DFT results

| Crystal | Space group | Case | measured | Functional | Remark | Result |
|---|---|---|---|---|---|---|
| ZrSSe | - | two-dimensional (2D) nanosheet | - | PBE+SOC | - | EA 5.17 eV |
| BaPbTi2O6 | Pmm2 | - | - | DFT (PBEsol) | doubtful: it includes the strain energy of another functional's geometry | formation energy -2.75 eV/atom |
| LaScAl₂O₆ | R32, #155 | - | - | DFT (PBEsol) | - | hole effective mass (harmonic mean over directions) 0.982 m_e |
| ZrSi₂O₆ | C222, #21 | shear strain of +3% between the [001] and [100] directions | - | DFT (PBE) | - | average electron effective mass 0.65 m_e |
| Ti4Co7Ge6 | Im-3m | +4.5% shear strain between [110] and [001] | - | DFT (PBEsol) | - | average nearest-neighbour interatomic distance 2.409 Å; shortest Ti–neighbor distance in the first coordination shell 2.628 Å; maximum first-shell bond length around titanium 2.773 Å |
| Y₃BiO₄Se₂ | Amm2, #38 | - | - | r2SCAN meta-GGA | - | hole effective mass (harmonic mean over directions) 0.648 m_e |
| Cu2CdSiSe4 | I-4 | +2.4% biaxial strain in the (001) plane | - | DFT (PBEsol) | - | hole effective mass (harmonic mean over directions) 0.166 m_e; strain energy Es 4.940 meV/atom; direction-averaged in-plane stress σip (positive for tension) 1.499 GPa |
| CuGeSb2Te5 | P3m1 | -1.5% uniaxial strain along [1-100] | - | rev-vdW-DF2 | - | DOS within ~0.2 eV of EF 0.456 states/eV per atom; strain energy Es 0.746 meV/atom; σ (uniaxial, tension positive) -0.661 GPa |
| LiMg₆InO₈ | P4/mmm, #123 | under biaxial strain of +1.5% in the (110) plane, other dimensions fixed | - | DFT (PBE) | - | strain energy Es 4.453 meV/atom; direction-averaged in-plane stress σip (positive for tension) 4.960 GPa |
| rock-salt vanadium(II) oxide | - | - | - | AM05 | not the ground state; doubtful: the cell is unstable against strain in DFT | elastic stiffness constant C11 502.1 GPa; elastic stiffness constant C12 156.1 GPa; elastic stiffness constant C44 -76.72 GPa |
| Cd₄SiS₆ | Cc, #9 | - | volume 22.78 Å³/atom (diffraction) | DFT (PBEsol) | - | atomic volume 22.6 A^3/atom |
| NaInS₂ | R3̄m, #166 | (0001) plane strained biaxially by -1.2% | - | DFT-LDA | - | theoretical smallest valence-to-conduction band gap at the same k-point 1.867 eV |
| ordered Cd₀.₅Zn₀.₅O | P3m1, #156 | pressurized to 20 GPa | - | HSE06 hybrid DFT | - | theoretical E_gap 1.50 eV |
| Ba3Mn4Pt4 | Cmcm | - | - | DFT (PBE) | - | formation energy -0.32 eV/atom |
| KNbO3 | Amm2 | started as Pm | - | HSE06@PBE | - | theoretical smallest valence-to-conduction band gap at the same k-point 4.653 eV |
| V3Co4NiSi4 | Pm | -2.4% biaxial strain in the (001) plane | - | DFT (PBE) | - | net spin moment 0.12 Bohr magnetons per atom |
| ScCu₂InO₄ | P312, #149 | - | - | DFT (PBEsol) | - | atomic volume 13.2 A^3/atom |
| K₂NiF₆ (dipotassium hexafluoronickelate) | Fm3̄m, #225 | - | - | DFT (PBE) | - | theoretical E_gap 1.78 eV |
| Fe₂RuCd | Fm3̄m, #225 | - | - | DFT (PBEsol) | - | DOS within ~0.2 eV of EF 1.279 states/eV per atom; ⟨vF⟩ 1.873 10⁵ m/s; spin polarization near the Fermi level -57.88 %; maximum spin magnetic moment on a single atom 2.734 μB |
| Sr₂PbZrO₆ | P4/mmm, #123 | - | - | MACE-MPA-0 (machine-learned potential) | - | wavenumber of the lowest-lying optical phonon at the Brillouin zone centre (negative if imaginary) -92.97 cm^-1 |
| AuGaTe2 | P-3m1 | - | - | PET-OMat-S (machine-learned potential) | - | elastic stiffness constant C11 54.48 GPa; elastic stiffness constant C12 43.50 GPa; elastic stiffness constant C13 38.08 GPa; elastic stiffness constant C33 95.32 GPa; elastic stiffness constant C44 1.89 GPa |
| zinc-blende indium monophosphide | - | - | density 4.8 g/cm³ (zincblende), a = 5.869 Å (zincblende, table headed low temperature) | DFT (PBEsol) | - | theoretical density 4.778 g/cc; average nearest-neighbour interatomic distance 2.544 Å; lattice parameter along the a axis 5.874 Å; mean distance between the indium site and the 4 closest atoms 2.544 Å |
| SiC (carborundum) | P6₃mc, #186 | (0001) plane strained biaxially by +1.6% | unstrained SiC (6H, P63mc): hole mass 1 m_e | DFT (PBE) | - | hole effective mass (harmonic mean over directions) 0.520 m_e; strain energy Es 9.276 meV/atom; direction-averaged in-plane stress σip (positive for tension) 8.658 GPa |
| Sn2GeSi | P21/m | - | - | r2SCAN meta-GGA | doubtful: the gap is so narrow that the bands may be inverted | average electron effective mass 0.08 m_e |